DFT results

Ti3VN4 [Pm-3m] by r²SCAN => highest mode slope 3.0 cm-1/GPa, highest mode Gruneisen parameter 1.47, least Gruneisen parameter of modes from 50 cm-1 0.74, bulk modulus 288 GPa
CuPt-ordered AsGa<sub>2</sub>P [R3m] by r²SCAN => highest mode slope 5.5 cm-1/GPa, highest mode Gruneisen parameter 1.22, least Gruneisen parameter of modes from 50 cm-1 -0.9, bulk modulus 80 GPa
GeSbTi [P4/nmm] by r²SCAN => highest mode slope 4.6 cm-1/GPa, highest mode Gruneisen parameter 1.88, least Gruneisen parameter of modes from 50 cm-1 1.5, bulk modulus 107 GPa
AlMgY [P-62m] by r²SCAN => highest mode slope 8.0 cm-1/GPa, highest mode Gruneisen parameter 1.56, least Gruneisen parameter of modes from 50 cm-1 1.0, bulk modulus 60 GPa
CaMn7O12 [Im-3] by r2SCAN+U => highest mode slope 4.7 cm-1/GPa, highest mode Gruneisen parameter 1.57, least Gruneisen parameter of modes from 50 cm-1 -0.1, bulk modulus 199 GPa [experiment: CaMn7O12 (rhombohedral quadruple perovskite, R-3): bulk modulus = 190 GPa (single crystal, 300 K, high-pressure single-crystal XRD)]
SrTaO3 [P4/mbm] by r²SCAN => highest mode slope 6.0 cm-1/GPa, highest mode Gruneisen parameter 1.58, least Gruneisen parameter of modes from 50 cm-1 0.0, bulk modulus 186 GPa
As1 Bi1 In2 [I-42d, tetragonal] by r2SCAN+rVV10 => highest mode slope 7.1 cm-1/GPa, highest mode Gruneisen parameter 1.60, least Gruneisen parameter of modes from 50 cm-1 -1.1, bulk modulus 48 GPa
YZn12 [I4/mmm] by r²SCAN => highest mode slope 5.4 cm-1/GPa, highest mode Gruneisen parameter 1.93, least Gruneisen parameter of modes from 50 cm-1 1.6, bulk modulus 94 GPa
Fe<sub>6</sub>Ge<sub>6</sub>Mg [P6/mmm] by r²SCAN => highest mode slope 5.9 cm-1/GPa, highest mode Gruneisen parameter 2.34, least Gruneisen parameter of modes from 50 cm-1 0.87, bulk modulus 126 GPa
orthorhombic antimony triselenide [Pnma] by r2SCAN+rVV10 => highest mode slope -1.2 cm-1/GPa, highest mode Gruneisen parameter -0.12, least Gruneisen parameter of modes from 50 cm-1 -0.59, bulk modulus 24 GPa [experiment: bulk modulus = 32.7 GPa (powder, pressure-volume equation of state)]
ZnNiO2 [R-3m] by r2SCAN+U => highest mode slope 3.4 cm-1/GPa, highest mode Gruneisen parameter 1.28, least Gruneisen parameter of modes from 50 cm-1 1.28, bulk modulus 202 GPa
Ni2GaO4 [Fd-3m] by r2SCAN+U => highest mode slope 5.2 cm-1/GPa, highest mode Gruneisen parameter 1.53, least Gruneisen parameter of modes from 50 cm-1 -0.44, bulk modulus 203 GPa
AgIn<sub>5</sub>S<sub>8</sub> [F-43m] by r²SCAN => highest mode slope 7.5 cm-1/GPa, highest mode Gruneisen parameter 1.49, least Gruneisen parameter of modes from 50 cm-1 0.7, bulk modulus 73 GPa
yttrium monoxide (YO) [R-3m] by r²SCAN => highest mode slope 5.9 cm-1/GPa, highest mode Gruneisen parameter 1.08, least Gruneisen parameter of modes from 50 cm-1 -0.6, bulk modulus 110 GPa
luzonite AlAs<sub>4</sub>Ga<sub>3</sub> [P-43m] by r²SCAN => highest mode slope 6.3 cm-1/GPa, highest mode Gruneisen parameter 1.28, least Gruneisen parameter of modes from 50 cm-1 -1.1, bulk modulus 73 GPa
YSc2N3 [P-3m1] by r²SCAN => highest mode slope 3.6 cm-1/GPa, highest mode Gruneisen parameter 1.10, least Gruneisen parameter of modes from 50 cm-1 1.03, bulk modulus 194 GPa
BrGa<sub>3</sub>Na<sub>4</sub>O<sub>12</sub>Si<sub>3</sub> [P-43n] by r²SCAN => highest mode slope 5.4 cm-1/GPa, highest mode Gruneisen parameter 0.31, least Gruneisen parameter of modes from 50 cm-1 -1.4, bulk modulus 61 GPa
NiO<sub>6</sub>Si<sub>2</sub>Sr [C2/c] by r2SCAN+U => highest mode slope 4.8 cm-1/GPa, highest mode Gruneisen parameter 0.59, least Gruneisen parameter of modes from 50 cm-1 -0.9, bulk modulus 127 GPa
Ba5PN5 [C2/m] by r²SCAN => highest mode slope 13.5 cm-1/GPa, highest mode Gruneisen parameter 0.55, least Gruneisen parameter of modes from 50 cm-1 0.08, bulk modulus 33 GPa
GaO<sub>6</sub>Sc<sub>3</sub> [R-3] by r²SCAN => highest mode slope 5.0 cm-1/GPa, highest mode Gruneisen parameter 1.36, least Gruneisen parameter of modes from 50 cm-1 0.2, bulk modulus 190 GPa
LaScSi [I4/mmm] by r²SCAN => highest mode slope 6.3 cm-1/GPa, highest mode Gruneisen parameter 1.60, least Gruneisen parameter of modes from 50 cm-1 0.6, bulk modulus 65 GPa
HgMg<sub>2</sub>S<sub>3</sub> [Fdd2] by r²SCAN => highest mode slope 7.8 cm-1/GPa, highest mode Gruneisen parameter 1.21, least Gruneisen parameter of modes from 50 cm-1 -1.1, bulk modulus 59 GPa
Fe2P-type Mn2P [P-62m] by r²SCAN (remark: In frozen waves, with the same functional and other k-points, the mode nearest to the one at 317 cm⁻¹ lies at 330, so that frequency is doubtful) => highest mode slope 6.1 cm-1/GPa, highest mode Gruneisen parameter 1.51, least Gruneisen parameter of modes from 50 cm-1 0.25, bulk modulus 105 GPa
PPdSr [P6<sub>3</sub>/mmc] by r²SCAN => highest mode slope 6.8 cm-1/GPa, highest mode Gruneisen parameter 1.75, least Gruneisen parameter of modes from 50 cm-1 0.5, bulk modulus 77 GPa
N<sub>2</sub>SiZr<sub>4</sub> [Cmcm] by r²SCAN => highest mode slope 4.7 cm-1/GPa, highest mode Gruneisen parameter 1.67, least Gruneisen parameter of modes from 50 cm-1 0.8, bulk modulus 184 GPa
Al<sub>10</sub>MgO<sub>16</sub> [R3m] by r²SCAN => highest mode slope 4.5 cm-1/GPa, highest mode Gruneisen parameter 1.04, least Gruneisen parameter of modes from 50 cm-1 0.13, bulk modulus 208 GPa
Al<sub>3</sub>La<sub>4</sub>O<sub>10</sub> [I4/mmm] by r²SCAN => highest mode slope 4.9 cm-1/GPa, highest mode Gruneisen parameter 1.43, least Gruneisen parameter of modes from 50 cm-1 0.84, bulk modulus 195 GPa
Cd2OSe [I-42d] by r²SCAN => highest mode slope 10.0 cm-1/GPa, highest mode Gruneisen parameter 1.76, least Gruneisen parameter of modes from 50 cm-1 -0.8, bulk modulus 75 GPa
CCuFKO<sub>3</sub> [Pmc2<sub>1</sub>] by r²SCAN => highest mode slope 5.7 cm-1/GPa, highest mode Gruneisen parameter 0.21, least Gruneisen parameter of modes from 50 cm-1 0.02, bulk modulus 58 GPa
AlCuHg<sub>2</sub>Se<sub>4</sub> [I-4] by r2SCAN+rVV10 => highest mode slope 8.0 cm-1/GPa, highest mode Gruneisen parameter 1.40, least Gruneisen parameter of modes from 50 cm-1 -0.1, bulk modulus 63 GPa
Hf<sub>3</sub>O<sub>8</sub>Sn [P2] by r²SCAN => highest mode slope 4.7 cm-1/GPa, highest mode Gruneisen parameter 1.12, least Gruneisen parameter of modes from 50 cm-1 -4.6, bulk modulus 186 GPa
O<sub>3</sub>Sn<sub>2</sub>Sr [Pcca] by r2SCAN+rVV10 => highest mode slope 7.4 cm-1/GPa, highest mode Gruneisen parameter 0.20, least Gruneisen parameter of modes from 50 cm-1 -0.5, bulk modulus 15 GPa